Calculated properties

compound & space group & system & theory & calculated lowest direct band-gap energy E_dir [eV] & measured \\
\hline
PbMg5S3Se3 & #8 & at a pressure of 8 GPa & HSE06@PBE & 2.619 & - \\
In2GaAlO6 & #8 & - & HSE06@PBE & 3.193 & - \\
zincblende SiC & - & - & HSE & 6.011 & smallest direct gap = 6.0 eV (3C, 298 K) \\
CO2 & P6222 & - & GGA-PBE & 6.006 & - \\
ordered Sc0.5In0.5N & #12 & +1% biaxial strain parallel to (001) & RPBE & 2.159 & - \\
LaCuOSe & #129 & +1% biaxial strain parallel to (001) & HSE03 & 2.473 & unstrained LaCuOSe (P4/nmm): band gap = 2.8 eV (direct) \\
Ga4PN3 & P-43m & at 5 GPa & mBJ & 0.739 & - \\
S & #154 & at a pressure of 4.5 GPa & SCAN & 1.874 & - \\
ordered Ge0.375Si0.625 & #8 & ε_[100] = +1.5%, uniaxial & GW (G0W0 from PBE) & 1.198 & - \\
GeO2 & #194 & - & HSE & 4.490 & GeO2 (rutile, P42/mnm): band gap = 4.68 eV (10 K, optical absorption) \\
W3MoO12 & I4mm & -2.4% uniaxial strain along [110] & HSE06@PBE & 1.976 & - \\
Mg3CdZn2O6 & #156 & - & r²SCAN & 1.419 & - \\
Al3P2As & P3m1 & - & r²SCAN & 2.925 & - \\
Rh2O3(II)-type In2O3 & - & -1% biaxial strain parallel to (100) & vdW-DF-cx & 0.783 & unstrained In2O3 (bixbyite, Ia-3): optical gap = 3.71 eV \\
BAlP2 & #160 & - & HSE06@PBE & 2.371 & - \\
Y3ScIn4Al4N12 & #156 & - & HSE & 2.855 & - \\
B4P2AsSb & #25 & ε = +2% along [001], all other strain components zero & PBEsol0 & 2.208 & - \\
InGa3Se4 & P3m1 & - & HSE06@PBE & 1.398 & - \\
ordered InSe0.75S0.25 & #156 & - & HSE & 1.229 & - \\
RbLaTa2O7 & #123 & +2% biaxial strain parallel to (110) & revPBE & 2.530 & - \\
Ga6P4SbAs & #8 & - & PBE0 & 2.405 & - \\
Ga4TeSe2S & P3m1 & - & PBEsol0 & 1.757 & - \\
CsCNS & #62 & - & HSE06@PBE & 5.390 & - \\
Al2B3N5 & #8 & -3% biaxial strain parallel to (001) & HSE & 4.391 & - \\